First-principles data

Al2TeSe4 (No. 87) (uniaxial strain ε = -3% along [110]) was studied in r²SCAN, where its lattice constant c equals 6.400 angstrom, its volumetric mass density equals 4.487 g/cm³, its avg. NN distance rNN equals 2.473 angstrom, its minimum first-shell distance around Te equals 2.832 angstrom, its largest Te–ligand distance in the first coordination shell equals 2.837 angstrom and its mean transverse strain ε_trans equals 0.343 %.
Within RPA@r2SCAN, AlKS2 (No. 115) is found to have a formation energy of -1.46 eV atom⁻¹.
IrTi (No. 65) (+0.75% biaxial strain parallel to (001)) was studied in GAM, where its volume equals 15.1 Å3/atom. As measured, unstrained IrTi (P4/mmm) has a volume of 14.74 Å³/atom (diffraction).
Within HSE, Ca2C4N4Se3S (No. 1) is found to have a volumetric mass density of 2.814 g/cm³, an avg. NN distance rNN of 1.529 angstrom, an a-axis lattice constant of 6.139 angstrom, a lattice constant b of 6.157 angstrom, a lattice constant c of 7.908 angstrom and a mean nearest-neighbour distance of S of 1.620 angstrom.
Within PET-OMAD-S (machine-learned potential), MgO (F-43m) is found to have an incompressibility of 118 GPa. In the lab, MgO (rock salt, Fm-3m) shows a bulk modulus of 162.8 GPa (single crystal, 300 K, Brillouin light scattering with XRD).
RhPtYLa (No. 38) was studied in PET-MAD-S 1.6 (machine-learned potential), where its volume equals 22.9 Å3/atom.
Within SevenNet-0 (machine-learned potential), BiYOS2 (No. 46) (remark: doubtful: the cell and its end members may not have kept one structure) is found to have a ΔH_mix relative to Bi2OS2 (Ibam) and Y2OS2 (Ibam) of 13.76 meV atom⁻¹.
Within HSE, AgCoSc2 (No. 123) (at p = 1.5 GPa) is found to have a calculated bandgap of 0.00 eV.
Within HSE, TaAg3SSe3 (No. 160) is found to have an electron effective mass of 0.57 m₀.
Within r²SCAN, RbInO2 (R-3m) (-1.5% uniaxial strain along [0001]) is found to have a mean transverse strain ε_trans of 0.293 %.
Within PET-OMat-S (machine-learned potential), Ti4N (No. 221) is found to have a lowest zone-centre optic mode frequency (negative when imaginary) of 176.5 cm^-1.
Cu2SrO2 (No. 141) (uniaxial strain ε = +2% along [001]) was studied in r2SCAN+D4, where its static k value equals 12.6.